Experiment gives RbAlO2 (Fd-3m) a volume of 15.47 Å³/atom (diffraction). MACE-MPA-0 (machine-learned potential) predicts that RbAlO2 (I-42d) has a cell volume per atom of 16.1 A^3/atom.

PET-OMAD-S (machine-learned potential) predicts that post-perovskite CaRuO3 has an arithmetic mean of the Voigt and Reuss shear moduli of 79.39 GPa, an isotropic Young's modulus in the Voigt–Reuss–Hill (VRH) scheme of 206.0 GPa, a highest Γ-point phonon frequency of the simulation cell of 663.7 cm⁻¹, a polycrystalline Poisson's ratio ν (Hill average) of 0.298, a speed of sound (longitudinal, polycrystalline) of 6.918 km/s and a speed of sound (shear waves, polycrystal) of 3.713 km/s.

PET-OMAD-S (machine-learned potential) gives ScRhCuSi (F-43m) an arithmetic mean of the Voigt and Reuss shear moduli of 16.66 GPa, an isotropic Young's modulus in the Voigt–Reuss–Hill (VRH) scheme of 48.27 GPa, a single-crystal elastic constant C11 of 169.7 GPa, a single-crystal elastic constant C12 of 151.4 GPa, a single-crystal elastic constant C44 of 24.84 GPa and a polycrystalline Poisson's ratio ν (Hill average) of 0.449.

MS1 gives AlPtCu4 (F-43m, No. 216) (fixed MgPtCu4 cell) an electronic density of states near the Fermi level (within about 0.2 eV) of 0.377 states/eV per atom.

PET-OMat-S (machine-learned potential) predicts that In2Ga2N3As (Pmm2, No. 25) has an arithmetic mean of the Voigt and Reuss shear moduli of 47.16 GPa, an isotropic Young's modulus in the Voigt–Reuss–Hill (VRH) scheme of 123.0 GPa, a polycrystalline Poisson's ratio ν (Hill average) of 0.303, a Vickers hardness (empirical model) of 7.122 GPa, a speed of sound (longitudinal, polycrystalline) of 5.217 km/s and a speed of sound (shear waves, polycrystal) of 2.771 km/s.

DFT (r2SCAN) predicts that MgSe (P4_2/mnm, No. 136) has a frequency of the lowest Γ-point optical mode (negative values denote imaginary frequencies) of 13.76 cm⁻¹, an average lattice thermal conductivity at 300 K of 10.50 W/mK, a lattice thermal conductivity κ⊥ (normal to c) at 300 K of 9.336 W/mK, a c-axis lattice thermal conductivity at 300 K of 12.82 W/mK and an isotropic average of the lattice thermal conductivity tensor at 300 K in the absence of isotopic disorder of 11.03 W/mK.

DFT (LDA) predicts that NbRhGe (F-43m) (+0.5% uniaxial strain along [110]) has a strain energy Es of 0.271 meV atom⁻¹ and a uniaxial tensile stress (negative in compression) of 1.085 GPa.

hybrid DFT (HSE06) predicts that La2Co2PbSi (P4mm) has a frequency of the lowest Γ-point optical mode (negative values denote imaginary frequencies) of 87.08 cm⁻¹.

DFT (r2SCAN) predicts that Ag3VSe4 (P-43m, No. 215) has an E_f of -0.39 eV/atom.

WC predicts that Ba2SrW2O9 (R-3m) (remark: doubtful: it includes the strain energy of another functional's geometry) has an E_f of -2.74 eV/atom.

PET-OMat-S (machine-learned potential) predicts that Na2LaBiS4 (P2/m, No. 10) has a cell volume per atom of 25.1 A^3/atom.

RPA@r2SCAN gives Rh3Ag (Cmmm, No. 65) an E_f of 0.21 eV/atom.

DFT (r2SCAN) predicts that Fr2NaGaCl3F3 (Fmm2, No. 42) has a cell volume per atom of 24.7 A^3/atom.

DFT (LDA) predicts that Zn6S2Te3Se (P1, No. 1) (remark: doubtful: it includes the strain energy of another functional's geometry) has an E_f of -0.60 eV/atom.

PET-OMAD-S (machine-learned potential) predicts that ordered Sr2.5Ca0.5Ag2Zn (C2/m, No. 12) has an incompressibility of 31 GPa.

PET-OMat-S (machine-learned potential) predicts that RbCa4P2As (P4/mmm, No. 123) (remark: without LO-TO splitting) has a highest phonon wavenumber at q = 0 (without LO–TO splitting) of 272 cm⁻¹.

DFT (r2SCAN) gives Ba2Ir2RhAuB4 (C222, No. 21) a frequency of the lowest Γ-point optical mode (negative values denote imaginary frequencies) of 71.04 cm⁻¹.

HLE17 gives MgSc2O4 (Cmce, No. 64) (remark: doubtful) a hole eff. mass (directional harmonic avg.) of 2.434 m₀.

DFT (PBEsol) predicts that La2H2Te2SeS (Pm, No. 6) (remark: doubtful: the cell and its end members may not have kept one structure) has an alloy formation enthalpy from the Pm parent compounds LaHTeSe and LaHTeS of 16.74 meV atom⁻¹.

rMS-RPBEl predicts that Al2B3N5 (I-4m2, No. 119) (under an applied pressure of 2.5 GPa) has a theoretical bandgap energy of 2.74 eV.

DFT (PBEsol) predicts that TaRuIrCu (Pmmm) has an electronic density of states near the Fermi level (within about 0.2 eV) of 0.884 states/eV per atom, a mean magnitude of the group velocity on the Fermi surface of 2.854 10⁵ m/s, an arithmetic mean of the Voigt and Reuss shear moduli of 121.4 GPa, an isotropic Young's modulus in the Voigt–Reuss–Hill (VRH) scheme of 318.3 GPa, a direction-averaged Drude plasma frequency of 4.626 eV and a (ρλ)_avg over directions of 9.138 10⁻¹⁶ Ω m².

DFT (PBEsol) predicts that V10AgAu (C2/m, No. 12) has an electronic density of states near the Fermi level (within about 0.4 eV) of 1.196 states/eV per atom, an arithmetic mean of the Voigt and Reuss shear moduli of 65.58 GPa, an isotropic Young's modulus in the Voigt–Reuss–Hill (VRH) scheme of 176.9 GPa, a polycrystalline Poisson's ratio ν (Hill average) of 0.349, a speed of sound (longitudinal, polycrystalline) of 5.841 km/s and a speed of sound (shear waves, polycrystal) of 2.812 km/s.

DFT (r2SCAN) predicts that Mn3Fe5 (R32) has a density of 6.979 g/cm^3, an average nearest-neighbor distance of 2.431 angstrom, a lattice parameter along the a axis of 6.848 angstrom, a mean interatomic distance between manganese and its 12 nearest neighbouring atoms of 2.709 angstrom and a mean interatomic distance between iron and its 12 nearest neighbouring atoms of 2.662 angstrom.

SevenNet-0 (machine-learned potential) gives Pd4CuIn (P3m1, No. 156) an incompressibility of 131 GPa.

B1WC predicts that LiVTe2 (P63/mmc) (+2% biaxial strain in the (0001) plane) has a theoretical direct band gap of 1.082 eV, a strain energy Es of 6.017 meV atom⁻¹ and a mean in-plane stress (negative in compression) of 2.453 GPa.

DFT (PBEsol) predicts that ordered BeCd0.5Zn0.5Se2 (P3m1, No. 156) has a single-crystal elastic constant C13 of 38.91 GPa, a single-crystal elastic constant C33 of 150.4 GPa, a single-crystal elastic constant C44 of 22.85 GPa, a polycrystalline Poisson's ratio ν (Hill average) of 0.306, a speed of sound (longitudinal, polycrystalline) of 4.500 km/s and a speed of sound (shear waves, polycrystal) of 2.380 km/s.

DFT (r2SCAN) gives BeCaSnSiP4 (I-4, No. 82) (remark: without LO-TO splitting) a highest phonon wavenumber at q = 0 (without LO–TO splitting) of 473 cm⁻¹.

PET-OMat-S (machine-learned potential) gives La2PdCu (P4/mmm, No. 123) (remark: without LO-TO splitting) a highest phonon wavenumber at q = 0 (without LO–TO splitting) of 109 cm⁻¹.

SevenNet-l3i5 (machine-learned potential) gives Ti4SiC2Sb (P-6m2) a frequency of the lowest Γ-point optical mode (negative values denote imaginary frequencies) of 79.18 cm⁻¹.

DFT (PBEsol) predicts that Cu2HgBrCl2I (P1, No. 1) has a speed of sound (longitudinal, polycrystalline) of 2.385 km/s, a speed of sound (shear waves, polycrystal) of 1.201 km/s and a Debye temperature from elastic constants of 134.4 K.

MS-PBEl gives ZrSn3O8 (I-42m) (remark: doubtful: the cell and its end members may not have kept one structure) an alloy formation enthalpy from the P42/nmc parent compounds ZrO2 and SnO2 of -5.321 meV atom⁻¹.

hybrid DFT (HSE06) predicts that LiTlGeF6 (P312, No. 149) (remark: without LO-TO splitting) has a highest phonon wavenumber at q = 0 (without LO–TO splitting) of 612 cm⁻¹.